1. Y3PTe2 (space group P-3m1), (10-10) surface, 10.7 Å film: HSE06 density of states within about 0.2 eV of the Fermi level 0.429 states/eV per atom
2. Ti3Nb2Al2C3 (space group R-3m, no. 166), neutral point defect Va_{Nb}, calculated in a cell of 40 atoms: r2SCAN+SOC density of states within about 0.4 eV of the Fermi level 0.379 states/eV per atom
3. SrAuBi (space group F-43m, no. 216), (1 1 0) facet, 7.5 Å thick: HSE06 calculated smallest direct gap 0.768 eV
4. PtNiSb4 (space group P2/m, no. 10), neutral point defect Va_{Ni}, relative to the pure elements, supercell of 24 atoms: MS-B86bl (remark: doubtful: it includes the strain energy of another functional's geometry) defect formation energy 2.0 eV
5. Mg2WMoO6 (space group R3, no. 146), point defect N_{O} (site 2 of 2), 1 out of 24: r²SCAN density of states within about 0.4 eV of the Fermi level 0.194 states/eV per atom, spin polarisation near the Fermi level -76.97 %, net spin moment of the cell 9 μB, largest spin moment on one atom 1.733 μB
6. NbW3S8 (space group Pm, no. 6), point defect Bi_{S} (site 7 of 8), 1 out of 32: rev-vdW-DF2 density of states within about 0.4 eV of the Fermi level 0.274 states/eV per atom
7. Ag5F4Br (space group I4/m, no. 87), (1 0 0) facet, 7.8 Å thick: r²SCAN (remark: doubtful: the cells may differ in a second way, such as a distortion that only some of them made, so their differences needn't come from the stated change) electron affinity 4.9 eV
8. HfTi2VO8 (space group Cm, no. 8), neutral point defect Va_{O} (site 3 of 8), calculated in a cell of 36 atoms: HISS calculated widest gap near the Fermi level 3.128 eV, calculated gap between filled and empty levels 3.128 eV, net spin moment of the cell 5 μB, largest spin moment on one atom 1.551 μB
9. Ti4GaSiC2 (space group P-6m2, no. 187), point defect Cd_{Ga}, 1 out of 4: rMS-RPBEl (remark: doubtful: it includes the strain energy of another functional's geometry) substitution energy 1.1 eV
10. GaAl2N2P (space group P3m1, no. 156), point defect C_{N} (site 1 of 4), doped with 25% carbon: HSE06 density of states within about 0.4 eV of the Fermi level 0.117 states/eV per atom
11. Mn2Fe4MgZnN2 (space group I4/mmm, no. 139): LDA (remark: doubtful: it includes the strain energy of another functional's geometry) energy of formation -0.2 eV per atom
12. KRuTeO6 (space group P312, no. 149), neutral point defect Va_{O}, calculated in a cell of 27 atoms: HSE06 (remark: not the ground state) calculated widest gap near the Fermi level 1.935 eV, calculated gap between filled and empty levels 1.935 eV, net spin moment of the cell 5 μB, largest spin moment on one atom 1.749 μB
13. Ti4PtZn, (101)-oriented film, ca. 9 Å thick: HSE03 density of states within about 0.2 eV of the Fermi level 0.776 states/eV per atom
14. TaNi (space group P63/mmc, no. 194), point defect Ag_{Ni}, 1 out of 18: r2SCAN+rVV10 substitution energy 1.9 eV
15. ScInAlN3 (space group C2/c, no. 15): PET-OMat-S (machine-learned potential) (remark: without LO-TO splitting) top optical phonon 639 cm⁻¹
16. PbFAt (space group P4/nmm, no. 129): HSE06 calculated band gap 2.3 eV
17. Ta3V7Ge6 (space group P-62m, no. 189): r²SCAN lattice constant a 7.390 Å, lattice constant c 4.952 Å
18. TiS3 (space group P21/m), Re substituting for Ti, 1 in 8: HSE06+D3(BJ) (remark: doubtful: a hybrid seldom loses a moment, so this one has probably kept a false state from its start) calculated widest gap near the Fermi level 1.213 eV, calculated gap between filled and empty levels 0.000 eV, net spin moment of the cell 0.000 μB, largest spin moment on one atom 0.000 μB [experiment: TiS3 (P21/m): optical gap 1.07 eV (at an unstated temperature, from the photocurrent's spectrum, on interconnected ribbons)]
19. β-Ge3N4 (space group P63/m, no. 176), point defect Ag_{Ge}, doped with 8.33% silver: PBEsol net spin moment of the cell 1 μB, largest spin moment on one atom 0.160 μB
20. CoFCl (space group P21/m), sheet, 2 layers: r²SCAN hole mass (harmonic mean over directions) 5.298 m_e, largest spin moment on one atom 2.633 μB
21. SrTe (space group P63/mmc, no. 194): N12 volume 37 Å³ per atom
22. BaCu2GeS3Se (space group P1), neutral Se vacancy, 32-atom cell: HSE06 calculated widest gap near the Fermi level 1.910 eV, calculated gap between filled and empty levels 1.910 eV
23. Ba2Pt2In (space group C2/c, no. 15), (1 0 0) facet, 10.1 Å thick: HISS density of states within about 0.2 eV of the Fermi level 0.458 states/eV per atom
24. TiRhCuAl (space group F-43m, no. 216), point defect Ga_{Al}, 1 out of 8: r²SCAN density of states within about 0.4 eV of the Fermi level 0.656 states/eV per atom
25. LiBaSb (space group P63/mmc, no. 194), neutral point defect Va_{Li}, relative to the pure elements, supercell of 24 atoms: GAM defect formation energy 0.8 eV
26. Zr2WTiTe8 (space group C2/m, no. 12): r2SCAN+rVV10 density of states within about 0.4 eV of the Fermi level 0.541 states/eV per atom
27. Ca2Pd2SnGe3 (space group Cm, no. 8): PET-MAD-S 1.6 (machine-learned potential) bulk modulus 70 GPa
28. YGaAl2N4 (space group Pm, no. 6): HSE06 calculated widest gap near the Fermi level 3.383 eV, calculated gap between filled and empty levels 3.383 eV
29. V5GaGe2 (space group C2/c, no. 15): r²SCAN lattice constant a 10.68 Å, lattice constant b 9.549 Å, lattice constant c 4.785 Å
30. MnPt3Sb8 (space group R-3, no. 148), (0001) facet, 7.4 Å thick: HSE06 (remark: not the ground state) calculated band gap 0.0 eV
31. CoSn2 (space group I4/mcm), Ni substituting for Co, 1 in 8: PBEsol density of states within about 0.4 eV of the Fermi level 0.516 states/eV per atom
32. cubic perovskite BaFeO3, point defect As_{Fe}, 1 out of 7: HSE06 density of states within about 0.4 eV of the Fermi level 0.076 states/eV per atom, spin polarisation near the Fermi level 81.76 %, net spin moment of the cell 25 μB